AlB2-type TiB2 (space group P6/mmm) | MS2 | density of states within about 0.2 eV of the Fermi energy 0.128 states/eV per atom
Co2YSi2 (space group I4/mmm) | PET-OMAD-S (machine-learned potential) | polycrystalline shear modulus in the Voigt-Reuss-Hill approximation 99.33 GPa | E_VRH 243.7 GPa | elastic tensor component C11 260.2 GPa | elastic tensor component C12 100.4 GPa | elastic tensor component C13 94.21 GPa | elastic tensor component C33 240.4 GPa
AlGaN2 (space group P4/mmm), -3% [001] uniaxial strain | PBEsol | strain energy 8.193 meV per atom | axial stress under uniaxial loading (tensile positive) -10.17 GPa
HfB2 (space group P6/mmm), in the TiB2 lattice | PBEsol | mean NN distance 1.949 Å | average distance from the Hf site to its 12 nearest neighbors 2.361 Å
AuLuGe (space group P63mc) | PBE (remark: doubtful: it includes the strain energy of another functional's geometry) | heat of formation -0.74 eV/atom
Bi2LuO4I (space group P4/mmm) | r2SCAN | average volume per atom 18.2 Å³/atom [expt.: volume 17.89 Å³/atom (diffraction)]
3R delafossite CuYO2 | PBEsol (remark: doubtful: it relaxed to a cell whose proportions differ from the given one's by over 8%) | polycrystalline shear modulus in the Voigt-Reuss-Hill approximation 35.22 GPa | E_VRH 96.83 GPa | elastic tensor component C11 189.8 GPa | elastic tensor component C12 69.46 GPa | elastic tensor component C13 96.31 GPa | elastic tensor component C33 289.1 GPa
body-centered cubic Na | PBE | density of states within about 0.2 eV of the Fermi energy 0.455 states/eV per atom | ⟨vF⟩ 10.70 10⁵ m/s